Compound & Space group & Case & Functional & Remark & Result & experiment \\
\hline
SnTa$_{2}$MoS$_{6}$ & #182 & - & GGA-PBEsol & - & shear modulus 48 GPa; Young's modulus 118 GPa & - \\
Cs$_{2}$MgSnTe$_{4}$ & #15 & temperature: 300 & Boltzmann equation in PET-MAD, on a structure that the potential relaxed and DFT didn't & - & mean width of the phonons, as a share of their frequency, at 300 K by the Boltzmann equation in a learned potential 9.01 % & - \\
Sr3WO6 & P21/c & (010) surface & r²SCAN & perhaps lowered by a distortion & surface energy 0.98 J/m² & - \\
BaAgTiNbO$_{6}$ & #216 & - & HSE & - & formation energy -2.57 eV per atom & - \\
Ni$_{2}$Cr$_{2}$Ge$_{2}$O$_{9}$(01-12) surface & #165 & - & r²SCAN+U & - & surface energy 1.48 J/m² & - \\
zircon-type NbBO$_{4}$ & - & gap: HSE06, wavelength: 400, thickness: 500 & r²SCAN & - & calculated Kane energy of the transition across the least direct gap 0.06 eV & - \\
TaGe2 & P6222 & (10-11) surface & r²SCAN & - & work function 4.56 eV & - \\
HfSnO4 & P-421m & - & r²SCAN & - & volume 12.4 Å³ per atom & - \\
Pb4HfMo3O15 & P21 & - & r²SCAN+U & - & magnetic moment 0.00 μB per atom & - \\
Ni8Pt & Immm & - & GGA-PBEsol & - & phonon-limited resistivity at 300 K along the best direction 2.73 μΩ cm; mean spin polarisation of a current that phonons alone scatter 75 %; size of the mean spin polarisation of a current that phonons alone scatter 75 %; largest spin polarisation along any direction of a current that phonons alone scatter 77 % & - \\
MgSi$_{2}$C$_{2}$ & #194 & - & HSE & - & calculated band gap 1.02 eV & - \\
V$_{3}$Mo$_{3}$C$_{5}$ & #8 & spin-orbit: if heavy & r²SCAN with the coupling to phonons & - & Sommerfeld coefficient γ in r2SCAN, with any correction for spin-orbit coupling 16.35 mJ/(mol K²) & - \\
TiSn$_{6}$O$_{8}$ & #14 & - & r²SCAN & - & density 5.62 g/cm³; energy above competing phases 60 meV/atom; cohesive energy 4.86 eV/atom & - \\
SbTeI & R-3 & - & HSE06+D3 & - & formation energy -0.17 eV per atom & SbTeI (C2/m): formation enthalpy = -55.9 kJ/mol, or -0.193 eV per atom (at 298 K, by electromotive force measurements) \\
LiInPb$_{2}$(311) surface & #123 & - & r²SCAN & perhaps lowered by a distortion & surface energy 0.37 J/m² & - \\
TiRuP$_{4}$ & #10 & - & HSE & - & density 4.93 g/cm³; energy above competing phases 313 meV/atom & - \\
barium diselenide & #15 & - & HSE & - & calculated band gap 1.59 eV & - \\
LiGaSb4 & F222 & - & r²SCAN+rVV10 & - & bulk modulus 28 GPa & - \\
β-MoB2 & R-3m & - & r²SCAN & - & bulk modulus 312 GPa & bulk modulus = 314 GPa (powder, synchrotron XRD in diamond anvil cell to 24.1 GPa) \\
Zr$_{8}$N$_{7}$ & #225 & spin-orbit: if heavy & isotropic Eliashberg theory in r²SCAN & - & superconducting temperature by isotropic Eliashberg theory 8.7 K & - \\
ZnGeTeO$_{6}$ & #102 & - & r²SCAN & - & calculated band gap 1.49 eV & - \\
MgCo2MnO6 & R3 & temperature: 300 & Boltzmann equation in r²SCAN+U & - & mean width of the phonons, as a share of their frequency, at 300 K by the Boltzmann equation in r2SCAN+U 0.55 %; share of the lattice thermal conductivity that is tunnelling between modes at 300 K by the Boltzmann equation in r2SCAN+U 0.45 % & - \\
Mg$_{2}$Hf$_{3}$N$_{5}$ & #166 & - & r²SCAN & - & formation energy -1.74 eV per atom & - \\
AcTiO$_{3}$ & #221 & - & r²SCAN & - & formation energy -3.50 eV per atom & - \\
chromium dioxide & #62 & - & r²SCAN & only rough, in a semimetal & ratio of the second-greatest to the greatest of the three principal plasma energies 0.88 & - \\
OsIr$_{2}$ZnGa$_{2}$Ge$_{2}$(001) surface & #118 & - & r²SCAN & - & work function 4.54 eV & - \\
Tm$_{6}$YS$_{8}$ & #225 & - & r²SCAN with the coupling to phonons & - & Sommerfeld coefficient γ in r2SCAN 14.11 mJ/(mol K²) & - \\
BaNi$_{9}$P$_{5}$ & #194 & - & r²SCAN & - & density 6.96 g/cm³; energy above competing phases -36 meV/atom; cohesive energy 4.76 eV/atom; states at Fermi level 0.55 per eV per atom & - \\
Zn4As8O7 & P3 & - & r²SCAN+rVV10 & - & bulk modulus 30 GPa & - \\
Li$_{3}$InP$_{2}$(221) surface & #64 & - & r²SCAN & - & surface energy 0.52 J/m² & - \\
ordered Cs$_{0.5}$K$_{0.5}$I & #123 & - & r²SCAN+rVV10 & - & volume 42.4 Å³ per atom & - \\
MoTeSe & P63mc & - & optB86b-vdW & - & magnetic moment 0.00 μB per atom & - \\